DFT results

- copper indium gallium selenide (Cu<sub>2</sub>InGaSe<sub>4</sub>) [#121]: DFT-r2SCAN highest principal lattice thermal conductivity (LTC) at room temperature from an r2SCAN phonon BTE calculation 7.16 W/mK
- hafnium zirconium nitride (HfZrN<sub>2</sub>) [#194]: DFT-r2SCAN E<sub>form</sub> -1.97 eV atom⁻¹
- barium niobium oxide (Ba<sub>2</sub>Nb<sub>5</sub>O<sub>9</sub>) [#123]: DFT-r2SCAN atomic volume 13.4 Å³ per atom; vs experiment: volume 13.29 Å³/atom (diffraction)
- copper mercury telluride (CuHg<sub>2</sub>Te<sub>3</sub>) [#44]: r²SCAN+rVV10 mass density 7.65 g/cm³, energy above the convex hull of competing phases 22 meV/atom, atomization energy per atom 2.30 eV atom⁻¹, DOS(E<sub>F</sub>) 0.44 per eV per atom